DFT results

We ran HSE06+D3 on beta-SnS (Cmcm) and found that its atomic volume is 23 Å3/atom. Experimentally, SnS (Pnma) has a volume of 24.19 Å³/atom (diffraction).
When MgSi5C5 (P3m1) is calculated with r2SCAN meta-GGA, the magnetic moment is 0.0 μ_B/atom.
We ran r²SCAN+rVV10 on Tl2GaAlTe4 (I-42m) and found that its K0 is 29 GPa.
We ran HSE06 hybrid DFT on Sn20Te9S30Cl20 (No. 1) and found that its calculated smallest direct gap is 0.43 eV.
We ran r2SCAN meta-GGA on Zr5ReOs4 (C2/m) and found that its E_f is -0.6 eV per atom.
We ran G0W0@r²SCAN, with spin-orbit coupling where it matters, averaged at 300 K, over all directions on PdPt3Si4S4 (R3) (start: r²SCAN, carriers: electrons) and found that its G0W0 avg. electron mass m* is 1.53 m_e.
When CuBe2BS4 (I-4) is calculated with r2SCAN meta-GGA, the theoretical density is 3.20 g/cm3, the ΔE vs. competing phases is 39 meV/atom and the cohesive energy Ec is 4.48 eV per atom.
We ran a learned potential, in random cells that it relaxed and DFT didn't on Ti4RuOs3 (No. 229) (pair: Os Ru) and found that its ordering energy from a machine-learning potential, with cells relaxed by the potential rather than by DFT is 0.0 meV/atom.
When the chalcopyrite silver indium ditelluride (110) surface is calculated with r²SCAN+rVV10, the surface energy per unit area is 0.4 J/m2.
We ran r²SCAN+rVV10 on In3Se4 (No. 164) and found that its magnetic moment is 0.0 μ_B/atom.
When Ba7Zn6Hf4O21 (No. 216) (temperature: 300) is calculated with Boltzmann equation in PET-MAD, on a structure that the potential relaxed and DFT didn't, the mean LTC at room temperature (phonon Boltzmann equation, machine-learned force field) is 2.60 W/(m·K), the κph at room temperature along the most thermally conductive direction, from the BTE using a machine learning potential (MLP) is 2.60 W/(m·K), the lattice contribution to the thermal conductivity at room temperature, minimized over direction (Boltzmann equation, ML interatomic potential) is 2.60 W/(m·K), the lattice thermal conductivity anisotropy ratio κ_max/κ_min at room temperature (BTE, machine-learned potential) is 1.00, the average isotopically pure lattice thermal conductivity at room temperature (BTE, machine-learning potential) is 2.61 W/(m·K) and the mean relative phonon linewidth at room temperature (BTE, machine-learning potential) is 2.64 %.
When the (101) surface of Mo3Sb5Te2 (I4/mmm) is calculated with r²SCAN+rVV10 (remark: may be polar), the surface energy per unit area is 1.3 J/m2.